formula; symmetry; case; theory; remark; result; measured
SrMg₂PAs; P3m1; -; evGW0@r²SCAN; -; calculated E_g (direct) 3.040 eV; -
tantalum tungsten molybdenum nitride Ta₂WMoN₄; Amm2; -; PET-OMat-S (machine-learned potential); -; lowest zone-center optical phonon frequency (negative if imaginary) 145.0 cm⁻¹; -
KGeF₃; P2₁/m; -; MGGAC; -; calculated band-gap energy 4.6 eV; -
HgO; P3221; -; SevenNet-0+D3(BJ) (machine-learned potential); -; lowest zone-center optical phonon frequency (negative if imaginary) 40.45 cm⁻¹; -
ruthenium nickel germanide RuNi₂Ge₄; R3̄m; -; DFT-PBEsol; -; bulk modulus 148 GPa; -
FeTeSe; Pmn2₁; -; DFT-PBEsol; without LO-TO splitting; ω_max(Γ) 295 cm⁻¹; -
rubidium bismuth oxide RbBiO₂; C2/c; -; PET-OMAD-S (machine-learned potential); -; average volume per atom 21 Å³/atom; -
hexagonal LiO; P63/mmc; +2% biaxial strain in the (11-20) plane; DFT-HSE06; -; calculated E_g (direct) 4.311 eV; unstrained LiO (P63/mmc): optical gap 3.0 eV (powder, 295 K, UV/Vis diffuse reflectance)
W2SnS3Se3; Cm; -0.8% biaxial strain in the (001) plane; r²SCAN+D3(BJ); -; "unit-cell edge length a 17.82 Å; cell length b 3.322 Å; unit cell dimension c 6.651 Å; crystallographic density D_x 7.282 g/cm3; average nearest-neighbor distance ⟨d_NN⟩ 2.489 Å; shortest S–X distance (X in the first shell) 2.454 Å"; -
Zr₂IClBr₄; Pm; -; r²SCAN+D3(BJ); -; "average nearest-neighbor distance around I (CN = 2) 2.868 Å; average nearest-neighbor distance around Cl (CN = 2) 2.574 Å"; -
Zn4S2SeTe; R3m; -; DFT (LDA); doubtful: it includes the strain energy of another functional's geometry; formation energy -0.4 eV atom⁻¹; -
Rb₂LiBi intermetallic; Cmcm; (001) biaxial strain, ε = +1%; DFT (LDA); -; average volume per atom 38 Å³/atom; -
gallium aluminum nitride GaAlN₂; P3m1; (101̄0) biaxial strain, ε = +1.2%; DFT-PBEsol; -; average volume per atom 11 Å³/atom; -
Zr₂Ni₄ZnAl intermetallic; P3̄m1; -; DFT-HSE06; -; average volume per atom 14 Å³/atom; -
AlBN2; P3m1; at 2 GPa; HSE06+BSE; -; RI at 589 nm (incl. excitons) 2.266; -
FrLuTe2; P63/mmc; -; WC; -; calculated E_g (direct) 1.457 eV; -
Al₅N₂PAs₂; Cm; -; DFT-r2SCAN; doubtful; electron effective mass m* 0.38 m0; -
3C-SiC; F-43m; -; TM; -; average volume per atom 10 Å³/atom; volume 10.35 Å³/atom (diffraction)
CuAl intermetallic; P6/mmm; -; DFT-PBEsol; -; average volume per atom 15 Å³/atom; CuAl (C2/m): volume 14.03 Å³/atom (diffraction)
Ca5B3O9F; Cm; -0.75% uniaxial strain along [010]; DFT-r2SCAN; -; "unit-cell edge length a 8.141 Å; cell length b 15.92 Å; unit cell dimension c 3.540 Å; crystallographic density D_x 2.917 g/cm3; average nearest-neighbor distance ⟨d_NN⟩ 1.687 Å; shortest F–X distance (X in the first shell) 2.357 Å"; Ca5B3O9F (Cm): a = 8.129, b = 16.051, c = 3.539 Å (diffraction structure determination, on the paper's own axes)
Ba₂AuO₂Cl; R3̄m; -; DFT-r2SCAN; doubtful; harmonic average of the effective mass of holes over crystal directions 4.508 m0; -
lithium indium oxide LiInO₂; I4̄2d; -; DFT-PBEsol; -; "elastic modulus C13 66.20 GPa; elastic modulus C33 116.3 GPa; elastic modulus C44 44.71 GPa; Hill-averaged Poisson ratio 0.360"; -
indium gallium aluminum nitride InGaAl₂N₄; R3m; (0001) biaxial strain, ε = -2.4%; DFT-PBEsol; -; calculated band-gap energy 0.9 eV; -
Hf₄CuGa intermetallic; I422; -; MACE-MPA-0 (machine-learned potential); -; average volume per atom 19 Å³/atom; -